| compound | space group | case | theory | remark | result | experimental value |
|---|---|---|---|---|---|---|
| MnGaGe | P4/nmm | Na substituting for Ge, 1 in 8 | PBEsol+DMFT | - | largest lasting moment of a d shell in the paramagnet 2.909 μB; largest instantaneous moment of a d shell 3.221 μB | - |
| Ag3Al8Ir2Ni2Pt | Amm2 | - | PET-OMat-S (machine-learned potential) | - | formation energy -0.49 eV/atom | - |
| Cd3Zn3STe5 | P1 | Ga substituting for Zn (site 1 of 3), 1 in 6 | r2SCAN | - | lattice constant a 4.419 Å; lattice constant b 7.223 Å; lattice constant c 11.63 Å; mean distance from the doped site to its 4 nearest neighbours 2.725 Å; change in volume per atom 1.221 % | - |
| AuPtSn2Sr | P4/nmm | (1 0 0) slab, 7.0 Å film | BLYP | doubtful: it includes the strain energy of another functional's geometry | surface energy 0.48 J/m2 | - |
| AuGa | P63/mmc | (10-10) slab, 10.0 Å film | r2SCAN | - | work function 4.27 eV | - |
| HMg2N | Fd-3m | - | HSE06 | - | volume 11.0 Å³/atom | - |
| Pt9NiSi5 | I-4m2 | neutral Pt vacancy (site 1 of 5), 30-atom cell | PBEsol | - | density of states within about 0.4 eV of the Fermi level 0.336 states/eV per atom | - |
| rock-salt SnSe | Fm-3m | (001) surface, 14.9 Å film | LDA | - | ionization potential 4.22 eV | SnSe (orthorhombic (GeS-type, Pnma)): ionisation energy 4.92 eV ((100) face, XPS secondary cut-off) |